We ran DFT-PBEsol on the (100) surface of NaLiZnO2 (C2/m) (10.5 Å film) and found that its electron affinity is 2.23 eV. We ran rev-vdW-DF2 on a phosphorus substitutional on carbon (site 2 of 2) in tetragonal W₄C₃ (I4/mmm) (substituted fraction x = 1/15) and found that its density of states within about 0.4 eV of the Fermi level is 0.427 states/eV per atom. When neutral interstitial arsenic in triclinic Ga₄Al₃As₇ (P1) (supercell of 42 atoms) is calculated with DFT (r2SCAN), the calculated widest gap near the Fermi level is 1.076 eV and the calculated gap between filled and empty levels is 0.000 eV. When a lanthanum substitutional on scandium (next to 10 Cu and 8 Ni) in orthorhombic Sc₂Ni₅Cu₅ (Pmmm) (substituted fraction x = 1/4) is calculated with DFT-PBEsol, the substitution energy is -0.16 eV. We ran SevenNet-0 (machine-learned potential) on BaSr2LaIn4 (I4/mmm) and found that its volume is 34.3 Å³ per atom. We ran DFT-PBEsol on a magnesium substitutional on aluminum in B8 aluminum arsenide (substituted fraction x = 1/18) and found that its substitution energy is -0.15 eV. When triclinic Cd₂SnPbP₃Sb (P1) is calculated with PET-MAD-S 1.6 (machine-learned potential), the transverse speed of sound in a polycrystal is 1.994 km/s and the elastic Debye temperature is 217.9 K. When a sodium substitutional on calcium in orthorhombic SrCaGaSi (Amm2) (substituted fraction x = 1/7) is calculated with DFT-PBEsol (remark: doubtful: it relaxed to a cell whose proportions differ from the given one's by over 8%), the density of states within about 0.4 eV of the Fermi level is 0.432 states/eV per atom. When monoclinic GeSi₇C₇Sn (Cm) is calculated with DFT (LDA), the density of states within about 0.4 eV of the Fermi level is 0.078 states/eV per atom. When the (0001) surface of BaMo3Te3 (P63/m) (9.1 Å film) is calculated with DFT (r2SCAN), the mean distance to the nearest neighbour is 2.800 Å, the distance between the film's outermost nuclei is 7.250 Å and the shortest distance between two atoms is 2.444 Å. When full-Heusler ZrNi₂Sn (1 1 0) (4.4 Å thick) is calculated with PBEsol+DMFT, the largest lasting moment of a d shell in the paramagnet is 0.066 μB, the largest instantaneous moment of a d shell is 1.011 μB and the mass enhancement of the quasiparticles is 1.156. We ran HISS on tetragonal ordered MgS₀.₅Te₀.₅ (1 1 0) (I4̄2d) (4.3 Å thick) and found that its ionization potential is 6.99 eV. When Ca substituting for Ba in BaLa2ZnO5 (I4/mcm) (1 in 4) is calculated with hybrid DFT (HSE06), the calculated widest gap near the Fermi level is 4.787 eV and the calculated gap between filled and empty levels is 4.787 eV. In the lab, BaLa2ZnO5 (I4/mcm) shows an optical gap of 4.7 eV (roughly, from a Tauc plot for an indirect gap, at an unstated temperature, by diffuse reflectance, on a powder). When a neutral rubidium vacancy defect (next to 6 K, 2 Rb and 6 Sb) in rhombohedral Rb₃K₂AgSb₂ (R3̄m) (supercell of 32 atoms) is calculated with DFT (r2SCAN), the net spin moment of the cell is 0.999 μB and the largest spin moment on one atom is 0.046 μB. We ran DFT (r2SCAN) on tetragonal Ba₂SrMnS₄O₂ (I4/mmm) (remark: doubtful: it includes the strain energy of another functional's geometry) and found that its energy of formation is -1.73 eV per atom. We ran DFT-PBEsol on rhombohedral Pt₂CuZn (112̄0) (R3̄m) (6.9 Å thick) and found that its density of states within about 0.2 eV of the Fermi level is 0.660 states/eV per atom. When the (010) surface of Al3BNP3 (Cm) (8.7 Å film) is calculated with DFT (LDA), the electron affinity is 4.65 eV. We ran DFT-PBEsol on a neutral interstitial hydrogen atom in monoclinic La₂RhAl₄Ge₂ (C2/m) (supercell of 36 atoms) and found that its density of states within about 0.4 eV of the Fermi level is 0.407 states/eV per atom. We ran MS-PBEl on orthorhombic BaAsF (1 0 0) (Cmcm) (8.9 Å thick) and found that its work function is 2.27 eV. We ran DFT (LDA) on the (101) surface of Hf5Fe4Cu (P4/mmm) (9.1 Å film) (remark: doubtful: it includes the strain energy of another functional's geometry) and found that its surface energy is 3.01 J/m². When rhombohedral Al₇P₄As₃ (R3) is calculated with DFT-PBEsol, the hole mass (harmonic mean over directions) is 0.302 m_e, the shear modulus (Hill average) is 42.96 GPa, the Young's modulus (Hill average) is 109.4 GPa, the elastic constant C11 is 146.1 GPa, the elastic constant C12 is 52.12 GPa and the elastic constant C13 is 43.12 GPa. We ran vdW-DF3-opt2 on the (110) surface of RhNiZn2 (Fm-3m) (6.2 Å film) and found that its calculated band gap is 0.00 eV. When trigonal ordered Sn₀.₃₇₅Ge₀.₂₅Si₀.₃₇₅ (P3m1) is calculated with hybrid DFT (HSE06), the calculated gap between filled and empty levels is 0.193 eV. When monoclinic NaLiMg₄In₂Se₈ (Pm) is calculated with DFT (r2SCAN), the density is 3.772 g/cm³, the mean distance to the nearest neighbour is 2.561 Å, the lattice constant a is 7.383 Å, the lattice constant b is 8.483 Å, the lattice constant c is 7.397 Å and the β of the conventional cell is 110.0 °.